DFT results

With DFT-PBE, we obtain for Sn3Sb2Te6 (space group C2/m, No. 12) (remark: doubtful: it includes the strain energy of another functional's geometry) a formation energy from the elements of -0.14 eV per atom.

With DFT-PBE, we obtain for PbTaAsO6 (space group P312, No. 149) (remark: without LO-TO splitting) a maximum zone-center phonon frequency (no LO-TO splitting) of 725 cm^-1.

With RPBE, we obtain for layered Li2MnO3 (space group C2/m) (remark: not the ground state) a maximum local spin moment of 2.657 μB. When it is measured, the ordered moment is 2.29 μB (monoclinic layered honeycomb, single crystal, for Mn, 10 K, single-crystal neutron diffraction).

With EAM (force field), we obtain for MoCo8Ni (space group P3m1, No. 156) an average volume per atom of 11.7 Å³ per atom.

With DFT-PBEsol, we obtain for an isolated sheet of ScSbI6 an EA of 3.89 eV.

With DFT-PBE, we obtain for Bi3AlO6 (space group R3) (+3% biaxial strain in the (0001) plane, other dimensions held) a computed lowest direct band-gap energy E_dir of 2.454 eV.

Calculations on CdNbSb2 (space group P3m1, No. 156) with DFT-PBEsol yield a density of states within about 0.2 eV of the Fermi energy of 0.933 states/eV per atom and an average v_F of 2.417 10⁵ m/s.

Calculations on an isolated sheet of Bi2S3 with HSEsol yield a computed lowest direct band-gap energy E_dir of 1.991 eV.

Calculations on CrMo2N3 (space group P-3m1, No. 164) with MACE-MPA-0 (machine-learned potential) yield a B_0 of 412 GPa.

Calculations on KNaCl2 (space group P-3m1) (+1.5% biaxial strain in the (0001) plane) with DFT-PBE yield a lowest zone-centre optic mode frequency (negative when imaginary) of 84.92 cm^-1 and a ⟨ε_∞⟩ of 2.373.

With PBE+D3(BJ), we obtain for HfZrNbS6 (space group P3m1, No. 156) (+2.4% shear strain between [1-100] and [11-20]) a density of states within about 0.2 eV of the Fermi energy of 0.294 states/eV per atom, an E_strain of 2.176 meV atom⁻¹ and a shear stress of 1.429 GPa.

With DFT-r2SCAN, we obtain for K3Sb (space group P63/mmc) (at 1 GPa) an electron effective mass of 0.18 m_0.

Calculations on Cu3Au-type NaPb3 with MACE-MPA-0 (machine-learned potential) yield a B_0 of 33 GPa.

With r²SCAN+D3(BJ)-ATM, we obtain for fluorite-type SrCl2 (space group Fm-3m) (-1% biaxial strain in the (001) plane) (remark: without LO-TO splitting) a maximum zone-center phonon frequency (no LO-TO splitting) of 195 cm^-1.

Calculations on Pt5Pd3Si8 (space group Pm, No. 6) (-2% uniaxial strain along [001]) with DFT-PBEsol yield an average volume per atom of 14.7 Å³ per atom.

With DFT-r2SCAN, we obtain for W3NbSi8 (space group P2/m) an average nearest-neighbor distance at the 10-coordinate Nb site of 2.635 Å.